Calculations on α-AlLiO2 [R-3m] with r2SCAN+rVV10 yield a cell volume per atom of 7.9 Å³/atom. In experiments on AlLiO2 (P41212), the volume is 10.52 Å³/atom (diffraction).
Calculations on Ga2O6Sr3 [R-3c] with HSE06 yield a cell volume per atom of 16.2 Å³/atom.
With r2SCAN, we obtain for Ag8CaZn4 [I4/mmm] a cell volume per atom of 17.4 Å³/atom.
With vdW-DF3-opt2, we obtain for Ca4S3 [R-3m] a cell volume per atom of 25.3 Å³/atom.
With r2SCAN, we obtain for Ti3GeC2 [P63/mmc] a cell volume per atom of 12.3 Å³/atom.
Calculations on Bi25GaO39 [P1] with HSE06 yield a cell volume per atom of 16.8 Å³/atom.
Calculations on Bi8CuO28Si7 [P1] with r2SCANh yield a cell volume per atom of 13.5 Å³/atom.
With r2SCANh, we obtain for Bi2O7Si2 [C2/m] a cell volume per atom of 13.8 Å³/atom.
With r2SCAN, we obtain for quadruple perovskite Cu3Fe4HoO12 a cell volume per atom of 9.6 Å³/atom. When it is measured, the volume is 9.78 Å³/atom (300 K, diffraction).
With r2SCAN, we obtain for Cu3MgSc2 [P-3m1] a cell volume per atom of 16.4 Å³/atom.
With r2SCAN, we obtain for BaPb3 [P63/mmc] a cell volume per atom of 34.5 Å³/atom.
With r2SCAN+rVV10, we obtain for AgPbSbTe3 [P3m1] a cell volume per atom of 30.1 Å³/atom.
Calculations on TmIrO4 [P21/c] with r2SCAN yield a cell volume per atom of 11.8 Å³/atom.
Calculations on NiPY [P63/mmc] with r2SCAN yield a cell volume per atom of 16.9 Å³/atom.
With r2SCAN, we obtain for CoSn2 [I4/mcm] a cell volume per atom of 18.2 Å³/atom. Measurements on it find a volume of 18.42 Å³/atom (diffraction).
Calculations on AlGeMo [P3212] with r2SCAN yield a cell volume per atom of 14.9 Å³/atom.
Calculations on HP-Bi2O3 with r2SCAN+rVV10 yield a cell volume per atom of 15.5 Å³/atom. In the lab, Bi2O3 (P-421c) shows a volume of 16.88 Å³/atom (diffraction).
With r2SCAN, we obtain for Co2Ir [P63/mmc] a cell volume per atom of 12.3 Å³/atom.
With HSE06, we obtain for HfMoN2 [Pnma] a cell volume per atom of 10.7 Å³/atom.
With r2SCAN0, we obtain for Hf7O16Ru [Fm-3m] a cell volume per atom of 10.5 Å³/atom.
With PBEsol, we obtain for La2N [R-3m] a cell volume per atom of 25.3 Å³/atom.
With r2SCAN, we obtain for Cu4S4Zr [I-42m] a cell volume per atom of 18.3 Å³/atom.
Calculations on Bi6GaO36Y17 [P1] with r2SCANh yield a cell volume per atom of 15.2 Å³/atom.
With r2SCAN+rVV10, we obtain for CdCu2S3SiTe [Cm] a cell volume per atom of 20.8 Å³/atom.